{"compound": "CoPt5Zn4", "space_group": "P4/mmm", "method": "GGA-PBEsol", "bulk modulus B0 [GPa]": 212}
{"compound": "Cr2Se2ClI", "space_group": "Pmm2", "system": "+3% biaxial strain in the (001) plane, other dimensions held", "method": "HSE06 hybrid DFT", "largest local spin magnetic moment μ_spin [Bohr magnetons]": 3.181}
{"compound": "Pb4Sn3S6Se", "space_group": "Cm", "system": "-1% uniaxial strain along [010]", "method": "SG4", "volume per atom [A^3/atom]": 25}
{"compound": "In3Pd2", "space_group": "P63/mmc", "method": "r2SCAN meta-GGA", "ΔHf [eV atom⁻¹]": -0.4, "measured": "In3Pd2 (P-3m1): formation enthalpy -285 kJ/mol (300 K, high-temperature direct drop calorimetry)"}
{"compound": "chalcopyrite CuBSe2", "system": "P = 12 GPa", "method": "AM05", "hole effective mass (harmonic mean over directions) [m0]": 0.343}
{"compound": "NiSi", "space_group": "C2/m", "method": "BEEF-vdW", "N(E) within ~0.2 eV of EF [states/eV per atom]": 0.338}
{"compound": "Mg8Pd2Ag4SnSi", "space_group": "C2/m", "system": "at 9 GPa", "method": "r2SCAN meta-GGA", "N(E) within ~0.4 eV of EF [states/eV per atom]": 0.254}
{"compound": "CaIr2In2", "space_group": "I4/mmm", "system": "started as Fmmm", "method": "MACE-MPA-0 (machine-learned potential)", "bulk modulus B0 [GPa]": 87}
{"compound": "MgPb3S3Se", "space_group": "R3m", "system": "+1.5% biaxial strain in the (0001) plane", "method": "BLYP", "volume per atom [A^3/atom]": 28}
{"compound": "SnCaC2O6", "space_group": "R-3", "method": "QSGW", "calculated lowest direct band-gap energy E_dir [eV]": 6.710}
{"compound": "CoRhCaP2", "space_group": "I-4m2", "system": "under biaxial strain of -0.75% in the (100) plane", "method": "BLYP", "net spin moment [Bohr magnetons per atom]": 0.1}
{"compound": "P2-CoNaO2", "space_group": "P63/mmc", "method": "B3PW91", "calculated lowest direct band-gap energy E_dir [eV]": 4.130}
{"compound": "Ag3AuHg2O8", "space_group": "P-1", "system": "-2% uniaxial strain along [100]", "method": "r2SCAN meta-GGA", "volume per atom [A^3/atom]": 13}
{"compound": "Sc5Sb4S", "space_group": "I4/m", "method": "PET-OMat-S (machine-learned potential)", "remark": "without LO-TO splitting", "highest-frequency Γ mode without LO–TO splitting [1/cm]": 237}
{"compound": "Al3Ti4", "space_group": "P6/mmm", "system": "-1% uniaxial deformation along [11-20]", "method": "r2SCAN meta-GGA", "volume per atom [A^3/atom]": 16}
{"compound": "IrCo2Cu2Al5", "space_group": "C2/m", "method": "r2SCAN meta-GGA", "volume per atom [A^3/atom]": 13}
{"compound": "Fe3Si4", "space_group": "C2/m", "system": "spins antiparallel between neighbouring (010) planes", "method": "r2SCAN meta-GGA", "net spin moment [Bohr magnetons per atom]": 0.0}
{"compound": "Ga4In2Te3S3", "space_group": "Cm", "system": "shear strain of +4.5% between the [010] and [001] directions", "method": "optB88-vdW", "ΔE vs. the undeformed cell [meV per atom]": 1.561, "shearing stress (τ) [GPa]": 0.393}
{"compound": "W6VTa", "space_group": "Cmmm", "method": "TM", "remark": "doubtful: it includes the strain energy of another functional's geometry", "ΔHf [eV atom⁻¹]": -0.1}
{"compound": "ReNb2ZrS8", "space_group": "P3m1", "method": "GFN1-xTB (tight binding)", "remark": "doubtful: it relaxed to a cell whose proportions differ from the given one's by over 8%", "N(E) within ~0.4 eV of EF [states/eV per atom]": 0.813}
{"compound": "CrBaO4", "space_group": "I41/a", "system": "P = 10 GPa", "method": "DFT-LDA", "electron effective mass [m0]": 3.16}
{"compound": "Co5Ti", "space_group": "Cm", "system": "under biaxial strain of +1.5% in the (010) plane", "method": "GGA-PBEsol", "largest Ti–ligand distance in the first coordination shell [Å]": 2.597, "strain along the (010) plane normal [%]": -1.518}
{"compound": "Al2BAs3", "space_group": "Imm2", "system": "shear strain of +2.25% between the [001] and [100] directions", "method": "GW (G0W0@r2SCAN)", "calculated bandgap [eV]": 1.5}
{"compound": "CdSiN2", "space_group": "R-3m", "system": "cell parameters taken from CdCN2", "method": "HSE06 hybrid DFT", "calculated bandgap [eV]": 0.0}
{"compound": "La6SbBi5", "space_group": "C2/m", "system": "+1.5% strain along [100], no Poisson relaxation", "method": "MACE-MPA-0 (machine-learned potential)", "ΔE vs. the undeformed cell [meV per atom]": 2.240, "uniaxial stress (tension positive) [GPa]": 1.281}
{"compound": "NiSr3N2O", "space_group": "P4/mmm", "method": "HSE06 hybrid DFT", "remark": "not the ground state", "net spin moment [Bohr magnetons per atom]": 0.3}
{"compound": "GaCuSi2O6", "space_group": "R3", "system": "P = 20 GPa", "method": "GLLB-SC", "remark": "doubtful", "hole effective mass (harmonic mean over directions) [m0]": 4.185}
{"compound": "wurtzite SiGe", "space_group": "P63mc", "method": "GGA-PBEsol", "Hill shear modulus [GPa]": 56.03, "VRH Young's modulus [GPa]": 136.9, "C11 [GPa]": 166.2, "C12 [GPa]": 46.41, "C13 [GPa]": 30.54}
{"compound": "Hf2Co6B", "space_group": "Fm-3m", "system": "+1.5% biaxial strain in the (001) plane", "method": "r2SCAN-L", "net spin moment [Bohr magnetons per atom]": 0.3}
{"compound": "NiAs-type AlP", "system": "under biaxial strain of -0.75% in the (11-20) plane", "method": "DFT-LDA", "N(E) within ~0.2 eV of EF [states/eV per atom]": 0.159, "average Fermi velocity [10⁵ m/s]": 6.424}
{"compound": "Zn5Mg3S6Te2", "space_group": "P3m1", "method": "r2SCAN+rVV10+SOC", "volume per atom [A^3/atom]": 23}
{"compound": "Ti3Br2Cl4", "space_group": "P3m1", "system": "cell parameters taken from Zr3Br2Cl4", "method": "HSE06+D3", "calculated bandgap [eV]": 0.5}